DFT results

When Al2Ni2Pd2TiHf (Pmn2_1) (biaxially strained by +1% in the (001) plane) is calculated with DFT (r2SCAN), the density of states within about 0.4 eV of the Fermi energy is 0.645 states/eV per atom, the total energy per atom referenced to zero strain is 1.181 meV/atom and the direction-averaged in-plane stress σ_ip (positive for tension) is 1.633 GPa.
Experimentally, Pd3LaB (Pm-3m) has a volume of 15.13 Å³/atom (diffraction). We ran hybrid DFT (HSE06) on Pd3LaB (Pm-3m) and found that its volume is 17 A^3/atom.
We ran DFT-PBEsol on CoTaBaO6 (P312) (spin-parallel state) and found that its lattice parameter along the a axis is 5.117 Å, its length of lattice vector c is 5.671 Å, its density is 6.111 g/cm³ and its ⟨d_NN⟩ is 1.955 Å.
When Ag3Zn4 (I4/mmm) is calculated with AM05, the density of states within about 0.2 eV of the Fermi energy is 0.221 states/eV per atom.
When UNCl (P4/nmm) (uniaxially strained by +2% along [001]) is calculated with DFT-PBEsol (remark: doubtful), the calculated bandgap is 0.0 eV.
When Sc2Au2Zn3 (C2/m) (+2.4% biaxial strain in the (100) plane, other dimensions held) is calculated with DFT (r2SCAN), the ⟨d_NN⟩ is 2.667 Å, the shortest Zn nearest-neighbour distance is 2.496 Å and the distance from Zn to its farthest first-shell neighbor is 2.753 Å.
In the lab, unstrained AlFe3 (Fm-3m) shows a band gap of 0 eV (metallic, no gap). When D03-ordered AlFe3 (uniaxially strained by +0.75% along [110]) is calculated with PBEsol+SOC, the calculated bandgap is 0.0 eV.
When AlZn7Eu2 (P-4m2) (uniaxially strained by +2% along [110]) is calculated with PBEsol+SOC (remark: doubtful), the density of states within about 0.2 eV of the Fermi energy is 1.168 states/eV per atom.
We ran PET-OMAD-S+D3(BJ) (machine-learned potential) on C6H2B2Cl2Se4 (P-1) (biaxially strained by -2% in the (001) plane) and found that its total energy per atom referenced to zero strain is 0.855 meV/atom and its direction-averaged in-plane stress σ_ip (positive for tension) is -0.317 GPa.
We ran DFT (r2SCAN) on Mo4MgCa3O16 (C2) (shear strain of +4.5% between the [001] and [010] directions) (remark: doubtful) and found that its effective mass of electrons is 5.00 m₀.
When Li14Mn2O9 (P-3) (+3% biaxial strain in the (0001) plane) is calculated with AM05, the largest local magnetic moment (spin contribution) is 4.148 μB.
We ran hybrid DFT (HSE06) on KLiCdS2 (C2/m) and found that its calculated bandgap is 3.0 eV.